BEEF-vdW predicts that Ga5Co2La(0 1 0) surface (Immm) (13.7 Å slab) has a density of states N(E) averaged over approximately EF ± 0.2 eV of 0.538 states/eV per atom.
r2SCAN+rVV10 gives Cs substituting for Rb (12-fold site) in Rb3CrH6 (Fm-3m) (1 in 12) a total spin moment per cell of 12 Bohr magnetons and a largest local magnetic moment (spin contribution) of 2.329 Bohr magnetons.
hybrid DFT (HSE06) gives La5PSe4(1 0 0) surface (I4/mmm) (8.5 Å slab) a density of states N(E) averaged over approximately EF ± 0.2 eV of 0.440 states/eV per atom.
DFT (r2SCAN) predicts that Ti6Al2PN (C2/m) has a volumetric mass density of 4.202 g/cm3, a mean nearest-neighbour distance of 2.279 Å, a unit-cell edge length a of 10.87 Å, a lattice parameter b of 3.212 Å, a unit-cell parameter c of 8.742 Å and a lattice parameter β (conventional cell) of 91.21 degrees.
DFT (r2SCAN) gives Li on the Zn site in antiperovskite ZnNi3C (1 in every 8 substituted) a substitution energy E_sub of -0.36 eV.
EAM (force field) predicts that PdPtFe2 (P4/mmm) has a volume per atom of 13.1 A^3/atom.
PBEsol+D3 predicts that a sheet of InSbSe (Pm) (2 layers) has a hole effective mass (harmonic mean over directions) of 1.710 m_e.
r2SCAN+D3(BJ) gives OsLi3O4(0 1 0) surface (C2/m) (5.8 Å slab) (remark: not the ground state) a magnetic moment per atom of 0.25 μ_B/atom.
DFT (r2SCAN) gives ScLaO3 (R3c) a Hill shear modulus of 78.43 GPa, a Young's modulus (Voigt–Reuss–Hill average) of 197.1 GPa, an isotropic Poisson ratio (VRH) of 0.257, a polycrystalline P-wave velocity of 6.464 km s⁻¹, a polycrystalline transverse sound velocity of 3.697 km s⁻¹ and a θD^el of 514.6 K.
DFT (PBEsol) gives a neutral S-on-Se antisite (site 2 of 3) in Mg2Pb5S4Se3 (R3m) (42-atom cell, from the pure elements) (remark: doubtful: it relaxed to a cell whose proportions differ from the given one's by over 8%) a formation energy E_f of -0.16 eV.
hybrid DFT (HSE06) gives Rh6Zr5Sc(0 1 0) surface (Cmmm) (20.7 Å slab) a work function of 3.95 eV.
SOGGA gives Ga6NiCo5(0 1 0) surface (Cmmm) (6.0 Å slab) (remark: doubtful: it includes the strain energy of another functional's geometry) a specific surface energy of 1.83 J m-2.
r2SCAN+SOC gives Al3IrRu2Sc3(10-10) surface (P-62m) (5.9 Å slab) a theoretical E_gap of 0.00 eV.
r2SCAN+SOC gives a neutral Ni vacancy in NiMo3 (Pm-3n) (32-site supercell, μ_Mo at the Mo-rich limit) a formation energy E_f of 3.01 eV.
DFT (r2SCAN) predicts that KMnF3 (Pnma) (remark: not the ground state) has a largest local magnetic moment (spin contribution) of 4.428 Bohr magnetons. When it is measured, the ordered moment is 4.8 μB (for Mn, 10 K, neutron powder diffraction).
hybrid DFT (HSE06) gives Ni substituting for Au in Sr5Au2Ag (Fmmm) (1 in 8) a substitution energy E_sub of 1.77 eV.
r2SCAN+rVV10+SOC gives alpha-AuTi a density of states N(E) averaged over approximately EF ± 0.4 eV of 0.537 states/eV per atom.
DFT (PBEsol) gives Li substituting for Zn in MgAgZn (P-6m2) (1 in 12) a density of states N(E) averaged over approximately EF ± 0.4 eV of 0.274 states/eV per atom.
hybrid DFT (HSE06) gives CdCu2GeSTe3(0 1 0) surface (Cm) (4.2 Å slab) a specific surface energy of 0.31 J m-2.
hybrid DFT (HSE06) gives Cd on the Nb site (site 2 of 2) in monoclinic Nb6C5 (C2/m) (1 in every 18 substituted) a density of states N(E) averaged over approximately EF ± 0.4 eV of 0.244 states/eV per atom.
MACE-MPA-0 (machine-learned potential) predicts that a neutral Ir vacancy (site 1 of 2) in BaIr (P63/mmc) (32-atom cell, Ir-rich) has a formation energy E_f of 0.95 eV.
r2SCAN+D3(BJ) gives ordered MoSi0.5Ge1.5(0 1 0) surface (Cm) (9.8 Å slab) a density of states N(E) averaged over approximately EF ± 0.2 eV of 0.534 states/eV per atom.
DFT (r2SCAN) predicts that a neutral Ac vacancy in MnAc2O2Se2 (P-1) (supercell of 28 atoms) has a total spin moment per cell of 1 Bohr magnetons and a largest local magnetic moment (spin contribution) of 4.099 Bohr magnetons.
r2SCAN+D3(BJ) gives an atomically thin sheet of Ga2Mg2S2Se3 (P-3m1) (1L) a mean nearest-neighbour distance of 2.387 Å, a thickness d from the bottommost to the topmost atom of 12.35 Å and a unit-cell edge length a of 3.813 Å.